Simulation summary

PBEsol predicts that wurtzite GaN (#186) (-3% equibiaxial strain in (0001)) has a second-order elastic constant C33 of 450.9 GPa, a second-order elastic constant C44 of 84.99 GPa, a ΔE vs. the undeformed cell of 30.95 meV atom⁻¹, a Hill-averaged Poisson ratio of 0.296, a polycrystalline longitudinal sound velocity of 7.623 km/s and a S-wave velocity of the polycrystalline material of 4.107 km/s. In experiments on unstrained GaN (P63mc), the Poisson's ratio is 0.18 (single crystal, 298 K), the longitudinal speed of sound is 7.8 km/s (from the single-crystal elastic constants) and the transverse speed of sound is 4.44 km/s (from the single-crystal elastic constants). In experiments on unstrained GaN (wurtzite, P63mc), the C33 is 387 GPa (300 K) and the C44 is 101 GPa.
PBEsol predicts that Ga2AlBN4 (#111) (+2.25% equibiaxial strain in (001)) has a second-order elastic constant C33 of 284.9 GPa, a second-order elastic constant C44 of 183.3 GPa, a ΔE vs. the undeformed cell of 9.603 meV atom⁻¹, an average in-plane normal stress (+ tensile, − compressive) of 7.264 GPa, a Hill-averaged Poisson ratio of 0.230 and a polycrystalline longitudinal sound velocity of 8.847 km/s.
PBEsol gives KYS2 (#166) a second-order elastic constant C33 of 77.56 GPa, a second-order elastic constant C44 of 28.96 GPa, a Hill-averaged Poisson ratio of 0.236, a polycrystalline longitudinal sound velocity of 5.238 km/s, a S-wave velocity of the polycrystalline material of 3.077 km/s and an elastic Debye temperature θD of 347.5 K.
PBEsol gives Ti2CuAl (#123) a second-order elastic constant C33 of 183.3 GPa, a second-order elastic constant C44 of 107.3 GPa, a Hill-averaged Poisson ratio of 0.287, a polycrystalline longitudinal sound velocity of 6.435 km/s, a S-wave velocity of the polycrystalline material of 3.515 km/s and an elastic Debye temperature θD of 476.2 K.
PBEsol gives BeZnSeTe (#156) (-0.5% equibiaxial strain in (0001)) a second-order elastic constant C33 of 140.8 GPa, a second-order elastic constant C44 of 27.19 GPa, a ΔE vs. the undeformed cell of 0.732 meV atom⁻¹, an average in-plane normal stress (+ tensile, − compressive) of -0.742 GPa, a Hill-averaged Poisson ratio of 0.277 and a polycrystalline longitudinal sound velocity of 4.566 km/s.
PBEsol gives CdZn2Se3 (#119) a second-order elastic constant C33 of 81.72 GPa, a second-order elastic constant C44 of 31.25 GPa, a Hill-averaged Poisson ratio of 0.332, a polycrystalline longitudinal sound velocity of 4.077 km/s, a S-wave velocity of the polycrystalline material of 2.047 km/s and an elastic Debye temperature θD of 236.2 K.
PBEsol predicts that B2PSb (#160) (uniaxial strain ε = +1.5% along [0001]) has a second-order elastic constant C33 of 301.4 GPa, a second-order elastic constant C44 of 94.81 GPa, a ΔE vs. the undeformed cell of 3.073 meV atom⁻¹, a longitudinal stress in uniaxial tension (+) or compression (−) of 4.486 GPa, a Hill-averaged Poisson ratio of 0.160 and a polycrystalline longitudinal sound velocity of 7.375 km/s.
PBEsol predicts that MgZnO2 (#166) has a second-order elastic constant C33 of 318.5 GPa, a second-order elastic constant C44 of 69.12 GPa, a Hill-averaged Poisson ratio of 0.289, a polycrystalline longitudinal sound velocity of 7.339 km/s, a S-wave velocity of the polycrystalline material of 3.995 km/s and an elastic Debye temperature θD of 625.8 K.
PBEsol predicts that RuTi2C2N (#164) has a second-order elastic constant C33 of 442.8 GPa, a second-order elastic constant C44 of 200.7 GPa, a direction-averaged ωp of 3.336 eV, a Drude plasma frequency for light polarized in the basal plane of 2.645 eV, a Drude plasma energy ħω_p along the c axis of 4.404 eV and a directionally averaged resistivity–mean free path product of 11.34 10⁻¹⁶ Ω m².
PBEsol gives Al2GaN3 (#139) a second-order elastic constant C33 of 410.6 GPa, a second-order elastic constant C44 of 268.9 GPa, a Hill-averaged Poisson ratio of 0.193, a polycrystalline longitudinal sound velocity of 9.871 km/s, a S-wave velocity of the polycrystalline material of 6.087 km/s and an elastic Debye temperature θD of 972.5 K.
PBEsol gives ScYAlN3 (#156) a second-order elastic constant C33 of 430.2 GPa, a second-order elastic constant C44 of 127.3 GPa, a Hill-averaged Poisson ratio of 0.244, a polycrystalline longitudinal sound velocity of 8.605 km/s, a S-wave velocity of the polycrystalline material of 5.008 km/s and an elastic Debye temperature θD of 738.6 K.
PBEsol gives TaNb2C3 (#164) a second-order elastic constant C33 of 561.0 GPa, a second-order elastic constant C44 of 260.2 GPa, a direction-averaged ωp of 7.177 eV, a Drude plasma frequency for light polarized in the basal plane of 7.198 eV, a Drude plasma energy ħω_p along the c axis of 7.136 eV and a directionally averaged resistivity–mean free path product of 7.817 10⁻¹⁶ Ω m².